Calculated properties

Crystal & Symmetry & Method & Bandgap calculated with the PBE0 hybrid functional [eV] & experiment \\
\hline
rhombohedral CsGeI$_3$ & - & PBE0 & 1.56 & band gap = 1.6 eV \\
Mn$_3$Fe$_2$F$_{12}$ & #3 & PBE0 & 3.85 & - \\
ThSbSe$_2$ & #164 & PBE0 & 1.71 & - \\
Na$_2$Be$_2$Si$_3$O$_9$ & #62 & PBE0 & 7.18 & - \\
Ca$_2$H(BH$_4$)$_3$ & #6 & PBE0 & 5.52 & - \\
CaH(BH4) & Pmn21 & PBE0 & 5.02 & - \\
LiBO$_2$ & #33 & PBE0 & 10.79 & LiBO2 (P21/c): optical gap = 7.56 eV (vacuum-UV transmission cutoff) \\
CoB$_2$O$_4$ & #82 & PBE0 & 5.80 & - \\